Calculated properties

Task: estimate the HSE06 hybrid DFT result for CsUTiTe₅ [Pmma] (+2.4% biaxial strain in the (001) plane, other dimensions held).
Answer: average DOS within approximately ±0.4 eV of the Fermi level 0.270 states/eV per atom, spin polarization near the Fermi level 35.05 % and largest local spin magnetic moment μ_spin 2.103 μ_B

Q: What does r2SCAN meta-GGA give for Sr4ZnCdSi4O2S12 [P-4]?
A: The C33 is 79.66 GPa, the C44 is 10.86 GPa, the Poisson's ratio (Hill) is 0.326, the longitudinal sound velocity v_l (polycrystalline) is 4.712 km s⁻¹, the isotropic aggregate V_S is 2.394 km s⁻¹ and the elastic Debye temperature θ_D is 281.0 K.

Q: What does r2SCAN meta-GGA give for Ta₂WN₃ [P3] (-3% biaxial strain in the (0001) plane)?
A: The computed band-gap energy is 0.00 eV.

Task: estimate the HSE06 hybrid DFT result for RuTeCl [P-1] (P-1 order with 54% unlike pairs) (remark: doubtful: the cells may differ in a second way, such as a distortion that only some of them made, so their differences needn't come from the stated change).
Answer: computed band-gap energy 1.05 eV

Task: estimate the HSE06+BSE result for CsLi₂AsO₄ [I4̄2m].
Answer: electron–hole binding energy of the lowest direct excitonic state 1.069 eV, E_X (lowest bright state) 4.265 eV and refractive index at 589 nm including excitonic effects 1.833

Q: What does DFT (PBEsol) give for Ti₂MoAl [P4/mmm]?
A: The volume per atom is 15.7 Å³/atom.

Q: What does MACE-MPA-0 (machine-learned potential) give for Ru2RhNiAl4 [P4mm]?
A: The polycrystalline shear modulus in the Voigt-Reuss-Hill approximation is 109.1 GPa, the Hill-averaged Young's modulus is 273.9 GPa, the C11 is 322.0 GPa, the C12 is 120.3 GPa, the C13 is 113.7 GPa and the C33 is 337.1 GPa.

Task: estimate the DFT (PBEsol) result for AgSeO₂F [P2₁/m].
Answer: enthalpy of formation -0.83 eV/atom

Task: estimate the PET-MAD-S 1.6+D3(BJ) (machine-learned potential) result for C₁₈H₁₀Br₂N₂O₄ [P2₁/c] (remark: doubtful: the cell's symmetry or starting geometry may have kept it from a lower structure).
Answer: lowest q = 0 optical phonon frequency ν_opt (minus sign if imaginary) 25.22 cm-1

Task: estimate the DFT (PBEsol) result for NbMo₂CrN₂ [P4mm].
Answer: magnetization M 0.29 μB per atom

Q: What does MACE-MPA-0 (machine-learned potential) give for ZnSn₂O₅ [C2/c] (remark: without LO-TO splitting)?
A: The highest optical phonon frequency at Γ is 695 cm-1.

Task: estimate the SOGGA result for Sc₂MnAuC [P4/mmm] (remark: not the ground state; doubtful).
Answer: magnetization M 0.25 μB per atom

Q: What does r2SCAN+D3(BJ) give for carbon diselenide (CSe₂) [Pnma]?
A: The effective mass of electrons is 1.27 m_0.

Task: estimate the DFT (PBEsol) result for Rb2CdSi [Cmcm].
Answer: volume per atom 35.5 Å³/atom

Q: What does PBEsol+U give for Tm₂O₂Te [P3̄m1] (remark: doubtful: the run may have ended in a false, metastable or unconverged electronic or spin state)?
A: The computed band-gap energy is 0.00 eV.

Task: estimate the MS0 result for TaTi₃C₂Ge₂ [Pmm2].
Answer: volume per atom 14.2 Å³/atom

Task: estimate the LAK result for ordered V₂Al₀.₅Ga₀.₅ [Cmmm].
Answer: power reflection coefficient at 589 nm 50.63 %, optical constant n at 589 nm 3.929, optical extinction coefficient at a wavelength of 589 nm 2.746, optical constant n at 193 nm 1.793 and optical extinction coefficient at a wavelength of 193 nm 2.238

Q: What does DFT (PBEsol) give for SrHg5Bi4 [P-3m1]?
A: The computed band-gap energy is 0.00 eV.

Q: What does HSE06 hybrid DFT give for delafossite PtCoO₂ (+2.25% shear strain between [1-100] and [0001])?
A: The computed band-gap energy is 0.00 eV.
When unstrained PtCoO2 (delafossite 3R, R-3m) is measured, the band gap is 0 eV (metallic, no gap).

Q: What does DFT-LDA give for Hf₃Al₅ [Pmmm] (remark: doubtful: it includes the strain energy of another functional's geometry)?
A: The enthalpy of formation is -0.41 eV/atom.

Q: What does HSE03 give for MnLi₄Au [Cmmm] (remark: not the ground state)?
A: The computed band-gap energy is 0.00 eV.

Q: What does DFT-LDA give for ordered BaIn₂.₅Al₁.₅ [P4̄m2] (remark: doubtful)?
A: The average DOS within approximately ±0.2 eV of the Fermi level is 0.310 states/eV per atom.

Q: What does DFT (PBEsol) give for MoRu₃Ge₄ [R3]?
A: The computed band-gap energy is 0.00 eV.

Task: estimate the DFT (PBEsol) result for Ga₇P₅As₂ [I4̄m2].
Answer: enthalpy of formation -0.37 eV/atom

Q: What does HSE06 hybrid DFT give for rock-salt GaTe [Fm-3m]?
A: The average DOS within approximately ±0.2 eV of the Fermi level is 0.387 states/eV per atom and the average band velocity magnitude at E_F is 11.66 10⁵ m/s.

Task: estimate the r2SCAN+rVV10 result for LaNiO₆I [P312].
Answer: magnetization M 0.22 μB per atom

Q: What does HISS give for Ag₇Al [Fm3̄m]?
A: The computed band-gap energy is 0.00 eV.

Task: estimate the DFT (PBEsol) result for NaLiZnSe₂ [P3m1] (remark: without LO-TO splitting).
Answer: highest optical phonon frequency at Γ 386 cm-1

Q: What does DFT (PBEsol) give for ordered CdSe₀.₂Te₀.₈ [I4̄]?
A: The enthalpy of formation is -0.41 eV/atom.

Task: estimate the r2SCAN meta-GGA result for ordered Hf₀.₅Zr₁.₅PbAs [P3m1] (on the lattice of HfZr3Sb2As2).
Answer: bulk modulus 118 GPa

Task: estimate the SevenNet-0 (machine-learned potential) result for Hf₂RuPt [Pmmm] (remark: doubtful: it relaxed to a cell whose proportions differ from the given one's by over 8%).
Answer: polycrystalline shear modulus in the Voigt-Reuss-Hill approximation 14.05 GPa, Hill-averaged Young's modulus 41.15 GPa, ω_max(Γ) of the simulation cell 131.2 cm-1, Poisson's ratio (Hill) 0.465, longitudinal sound velocity v_l (polycrystalline) 3.710 km s⁻¹ and isotropic aggregate V_S 0.955 km s⁻¹

Task: estimate the r2SCAN meta-GGA result for SrLiP [P6₃/mmc].
Answer: polycrystalline shear modulus in the Voigt-Reuss-Hill approximation 39.65 GPa, Hill-averaged Young's modulus 93.17 GPa, C11 109.7 GPa, C12 20.78 GPa and C13 23.92 GPa